First-principles data

| crystal | space group | theory | result | experiment |
|---|---|---|---|---|
| hR3-CaSi$_{2}$ | - | vdW-DF | volume 23.3 Å^3/atom | CaSi2 (P-3m1): volume = 22.25 Å³/atom (diffraction) |
| Co$_{2}$AgCu$_{2}$ | C2/m, monoclinic | PBEsol | length of lattice vector a 8.030 Å; lattice parameter b 3.535 Å; unit cell dimension c 5.844 Å; volumetric mass density 9.617 g/cm3; nearest-neighbor distance averaged over all atoms 2.502 Å; conventional-cell β 132.7 deg | - |